First-principles data

Task: estimate the DFT (r2SCAN) result for WTiSi2 [P2_1/m].
Answer: volume per atom 14.4 A^3/atom

Q: What does DFT (r2SCAN) give for BaZnGa2Ge [I-4m2]?
A: The volume per atom is 22.2 A^3/atom.

Q: What does DFT (r2SCAN) give for LaPdGe [P6_3/mmc]?
A: The volume per atom is 23.2 A^3/atom.

Task: estimate the PBEsol+D3(BJ) result for wurtzite AlN [P63mc] (-1% uniaxial strain along [0001]).
Answer: volume per atom 10.3 A^3/atom
In the lab, unstrained AlN (P63mc) shows a volume of 10.43 Å³/atom (diffraction).

Task: estimate the hybrid DFT (HSE06) result for HfCuGaAl [Pmmm].
Answer: volume per atom 16.0 A^3/atom

Q: What does PET-OMAD-S (machine-learned potential) give for YAg [Pm-3m]?
A: The volume per atom is 23.0 A^3/atom.
In experiments on it, the volume is 23.52 Å³/atom (diffraction).

Task: estimate the DFT (r2SCAN) result for Na3In3SeS5 [P31m] (P = 1 GPa).
Answer: volume per atom 21.2 A^3/atom

Task: estimate the DFT (PBEsol) result for GaO [I4/mmm].
Answer: volume per atom 13.7 A^3/atom

Task: estimate the hybrid DFT (HSE06) result for Ga2In2As3Sb [Fmm2].
Answer: volume per atom 27.1 A^3/atom

Task: estimate the MACE-MPA-0 (machine-learned potential) result for NaLiCdI4 [P2/m].
Answer: volume per atom 35.3 A^3/atom

Task: estimate the SevenNet-l3i5 (machine-learned potential) result for Ba3Hf3Sb2P4 [P-1].
Answer: volume per atom 27.2 A^3/atom

Q: What does CAM-B3LYP+SOC give for BaCa3O4 [P4/mmm]?
A: The volume per atom is 16.1 A^3/atom.